Calculated properties

crystal, symmetry, system, method, remark, result, lab value
ordered CdSe0.75Te0.25, "P3m1, trigonal", -3% axial strain in the [0001] direction, PBEsol, -, softest optical mode frequency at q = 0 (negative if unstable) 22.31 cm^-1, -
nickel monosilicide (NiSi), "Pmmn, orthorhombic", -2.25% axial strain in the [100] direction, PBEsol, -, electronic density of states near the Fermi level (within about 0.2 eV) 0.270 states/eV per atom; mean magnitude of the group velocity on the Fermi surface 5.795 10⁵ m/s; total energy per atom referenced to zero strain 1.679 meV/atom; σ_uniaxial (tensile > 0) -1.832 GPa, -
ordered Mg0.5Zn0.5O, "Cm, monoclinic", "uniaxial strain ∥ [001]: +4.5%, transverse dimensions constant", rigid-ion Morse (force field), -, total energy per atom referenced to zero strain 13.17 meV/atom; σ_uniaxial (tensile > 0) 7.776 GPa, -
SnGaFe6, "P-6m2, hexagonal", at p = 7.5 GPa, PET-OMat-S (machine-learned potential), -, volume per atom 11 Å3/atom, -
RuTiSr2O6, "I4/m, tetragonal", biaxially strained by +0.5% in the (001) plane, MACE-MPA-0 (machine-learned potential), -, total energy per atom referenced to zero strain 0.455 meV/atom; average in-plane stress (tensile positive) 1.157 GPa, -
MoW2N3, "Amm2, orthorhombic", biaxially strained by +2% in the (001) plane, r2SCAN, doubtful, total energy per atom referenced to zero strain 19.43 meV/atom, -
W2Mo2S7Se, Pm, -, LDA, -, theoretical Eg^dir 1.372 eV, -
ordered BeSn0.5Si0.5N2, "Ama2, orthorhombic", -, r2SCAN, -, theoretical Eg 2.9 eV, -
NbTa2Ti3C6, "P3m1, trigonal", -, PET-MAD-S 1.6 (machine-learned potential), -, bulk modulus K 247 GPa, -
Ga2MnZr, "Cmmm, orthorhombic", -, PBE, -, electronic density of states near the Fermi level (within about 0.2 eV) 0.596 states/eV per atom; spin polarization ratio near the Fermi energy 2.92 %; largest on-site spin moment 2.716 Bohr magnetons, -
silicon carbide (SiC), "Pmma, orthorhombic", -, LDA, -, volume per atom 10 Å3/atom, SiC (R3m): volume 10.36 Å³/atom (diffraction)
PbCdSSe, P-6m2, -, LDA, -, volume per atom 31 Å3/atom, -